Computed values

crystal; symmetry; system; experiment; method; remark; result
zeta′-Au5Sn; -; pressure: 20 GPa; -; vdW-DF-cx; -; density of states N(E) averaged over approximately EF ± 0.2 eV 0.242 states/eV per atom
MgRu2ZnGa2; P-3m1; -; -; r²SCAN+SOC; -; density of states N(E) averaged over approximately EF ± 0.2 eV 0.427 states/eV per atom
tetragonal W2MoAl; P42/mmc; -; -; SCAN; -; density of states N(E) averaged over approximately EF ± 0.2 eV 0.421 states/eV per atom
NbZn2Al3; P4/mmm; -; -; GGA-PBEsol; -; "density of states N(E) averaged over approximately EF ± 0.2 eV 0.337 states/eV per atom; direction-averaged Drude plasma frequency 6.011 eV; intraband plasma energy for polarisation parallel to the basal plane 6.157 eV; intraband plasma frequency ωp (E ∥ c) 5.708 eV; ρ × λ (directional average) 11.39 10⁻¹⁶ Ω m²; resistivity–mean free path product in the basal plane 10.69 10⁻¹⁶ Ω m²"
L12-ordered CoPt3; -; biaxial ε∥ = -3%, (001) plane; unstrained CoPt3 (L1_2 ordered, Pm-3m): ordered moment = 1.64 μB (for Co, bulk, chemically ordered, polarized neutron scattering); GGA-PBEsol; -; "density of states N(E) averaged over approximately EF ± 0.2 eV 1.332 states/eV per atom; mean carrier speed at the Fermi energy 3.278 10⁵ m/s; spin polarization P close to the Fermi level -39.61 %; highest spin moment of any atom 1.882 Bohr magnetons; strain energy per atom 30.58 meV/atom; average in-plane stress (tensile positive) -12.44 GPa"
rhombohedral PtTe; R-3m; biaxial ε∥ = -1.6%, (0001) plane; -; r²SCAN+D3(BJ); -; "density of states N(E) averaged over approximately EF ± 0.2 eV 0.437 states/eV per atom; mean carrier speed at the Fermi energy 8.341 10⁵ m/s; strain energy per atom 5.948 meV/atom; average in-plane stress (tensile positive) -2.590 GPa"
orthorhombic Nb4W3Al; Pmmm; -; -; HSE; -; density of states N(E) averaged over approximately EF ± 0.2 eV 0.387 states/eV per atom
cubic PdMn7; Fm-3m; biaxial ε∥ = -3%, (001) plane; -; r²SCAN; -; "density of states N(E) averaged over approximately EF ± 0.2 eV 0.670 states/eV per atom; spin polarization P close to the Fermi level -51.85 %; highest spin moment of any atom 3.856 Bohr magnetons"
trigonal YFe2S3; P-3m1; -; -; LDA; not the ground state; "density of states N(E) averaged over approximately EF ± 0.2 eV 1.271 states/eV per atom; spin polarization P close to the Fermi level -77.16 %; highest spin moment of any atom 3.063 Bohr magnetons"
tetragonal ZrTi2Ru; P4mm; -; -; GGA-PBEsol; -; "density of states N(E) averaged over approximately EF ± 0.2 eV 1.286 states/eV per atom; mean carrier speed at the Fermi energy 2.776 10⁵ m/s; Hill-averaged shear modulus GH 59.75 GPa; polycrystalline Young's modulus (Hill) 157.5 GPa; single-crystal elastic constant C11 258.1 GPa; single-crystal elastic constant C12 87.32 GPa"
tetragonal Ti2VSi2; P4/mbm; under uniaxial strain of -0.5% in the [110] direction; -; r²SCAN; -; "density of states N(E) averaged over approximately EF ± 0.2 eV 0.487 states/eV per atom; strain energy per atom 0.299 meV/atom; σ_uniaxial (tensile > 0) -1.431 GPa"
orthorhombic Hf2ZrVN4; Pmm2; -; -; HSE; -; density of states N(E) averaged over approximately EF ± 0.2 eV 0.364 states/eV per atom
rhombohedral SnSe2; R-3m; -; -; LDA; -; "density of states N(E) averaged over approximately EF ± 0.2 eV 0.287 states/eV per atom; mean carrier speed at the Fermi energy 2.811 10⁵ m/s"
TaNbCu2Si4; P4mm; -; -; optPBE-vdW; -; density of states N(E) averaged over approximately EF ± 0.2 eV 0.207 states/eV per atom
LaIrSb; P63/mmc; on the lattice of LaNiSb; -; HSE; -; density of states N(E) averaged over approximately EF ± 0.2 eV 0.851 states/eV per atom
TaNbGe; Fmmm; on the lattice of TaNbSi; -; HISS+SOC; -; density of states N(E) averaged over approximately EF ± 0.2 eV 0.355 states/eV per atom
orthorhombic La2CaNi2; Cmmm; -; -; r²SCAN; -; "density of states N(E) averaged over approximately EF ± 0.2 eV 0.853 states/eV per atom; direction-averaged Drude plasma frequency 3.736 eV; ρ × λ (directional average) 15.05 10⁻¹⁶ Ω m²"
tetragonal AuInGeO4; I-4; using the AgInGeO4 cell parameters; -; PBEsol+U; -; density of states N(E) averaged over approximately EF ± 0.2 eV 0.431 states/eV per atom
tetragonal Fe2CrCSn; P4/mmm; under uniaxial strain of -1.5% in the [001] direction; -; r²SCAN; -; "density of states N(E) averaged over approximately EF ± 0.2 eV 0.648 states/eV per atom; spin polarization P close to the Fermi level -33.02 %; highest spin moment of any atom 2.134 Bohr magnetons; strain energy per atom 2.472 meV/atom; σ_uniaxial (tensile > 0) -4.133 GPa"
monoclinic In3GaP2Sb2; C2/m; -; -; GGA-PBEsol; -; "density of states N(E) averaged over approximately EF ± 0.2 eV 0.402 states/eV per atom; Hill-averaged shear modulus GH 24.55 GPa; polycrystalline Young's modulus (Hill) 65.58 GPa; Poisson's ratio from the Hill-averaged bulk and shear moduli 0.336; speed of sound (longitudinal, polycrystalline) 3.880 km s⁻¹; S-wave velocity of the polycrystalline material 1.931 km s⁻¹"
tetragonal YZn2Ge; P4/mmm; -; -; MN12-SX; -; "density of states N(E) averaged over approximately EF ± 0.2 eV 0.259 states/eV per atom; mean carrier speed at the Fermi energy 10.53 10⁵ m/s"
rhombohedral SrCu4Sb2; R-3m; using the SrCu4As2 cell parameters; -; GGA-PBEsol; -; density of states N(E) averaged over approximately EF ± 0.2 eV 0.310 states/eV per atom
tetragonal Fe4Cu5; I4/mmm; -; -; GGA-PBEsol; -; "density of states N(E) averaged over approximately EF ± 0.2 eV 0.639 states/eV per atom; spin polarization P close to the Fermi level -42.93 %; Hill-averaged shear modulus GH 47.69 GPa; polycrystalline Young's modulus (Hill) 131.1 GPa; single-crystal elastic constant C11 228.9 GPa; single-crystal elastic constant C12 124.1 GPa"
hexagonal Mo2BP; P63/mmc; -; -; LDA; -; density of states N(E) averaged over approximately EF ± 0.2 eV 0.597 states/eV per atom
tetragonal Mg6AlIn; P4/mmm; -; -; HSE; -; density of states N(E) averaged over approximately EF ± 0.2 eV 0.358 states/eV per atom
rhombohedral La2CuAu; R-3m; using the La2PtAu cell parameters; -; GGA-PBEsol; -; "density of states N(E) averaged over approximately EF ± 0.2 eV 1.693 states/eV per atom; mean carrier speed at the Fermi energy 2.009 10⁵ m/s; direction-averaged Drude plasma frequency 2.967 eV; intraband plasma energy for polarisation parallel to the basal plane 2.748 eV; intraband plasma frequency ωp (E ∥ c) 3.365 eV; ρ × λ (directional average) 17.58 10⁻¹⁶ Ω m²"
Ir; -; under uniaxial strain of -1.5% in the [111] direction; Ir (Fm-3m): product of resistivity and mean free path = 3.8 10⁻¹⁶ Ω m² (film, 295 K, by Fuchs' model, Fuchs-Sondheimer fit of resistivity against thickness); r²SCAN; -; "density of states N(E) averaged over approximately EF ± 0.2 eV 0.880 states/eV per atom; mean carrier speed at the Fermi energy 8.148 10⁵ m/s; direction-averaged Drude plasma frequency 10.85 eV; intraband plasma energy for polarisation parallel to the basal plane 10.85 eV; intraband plasma frequency ωp (E ∥ c) 10.85 eV; ρ × λ (directional average) 3.723 10⁻¹⁶ Ω m²"
Zn5SnSi; P4/mmm; -; -; GGA-PBEsol; -; density of states N(E) averaged over approximately EF ± 0.2 eV 0.300 states/eV per atom
trigonal Zr2S3Se; P3m1; using the Mo2S3Se cell parameters; -; LDA; -; density of states N(E) averaged over approximately EF ± 0.2 eV 0.539 states/eV per atom
La2Ni2GeSi; P-6m2; -; -; MGGAC; -; density of states N(E) averaged over approximately EF ± 0.2 eV 0.930 states/eV per atom
orthorhombic NbCu; Cmcm; -; -; mTASK; -; density of states N(E) averaged over approximately EF ± 0.2 eV 0.556 states/eV per atom
orthorhombic BaSrCuAs2; Cmc21; shear strain of +1.5% between the [001] and [010] directions; -; AM05; -; "density of states N(E) averaged over approximately EF ± 0.2 eV 0.629 states/eV per atom; strain energy per atom 0.401 meV/atom; τ 0.311 GPa"